Simulation summary

BaLaPt4 in F-43m, cubic was studied in WC, where its volume equals 20 Å³/atom.
Tl2S5 in C2/m was studied in PBEsol, where its volume equals 23 Å³/atom. As measured, Tl2S5 (P212121) has a volume of 25.97 Å³/atom (diffraction).
Fe3Pd4Si in I4/mmm, tetragonal was studied in PBEsol (remark: not the ground state), where its net moment equals 0.0 μB/atom.
Sr3Al2Ge2 in Immm, orthorhombic (biaxially strained by -1.5% in the (100) plane) was studied in LDA, where its density of states within about 0.2 eV of the Fermi level equals 0.294 states/eV per atom.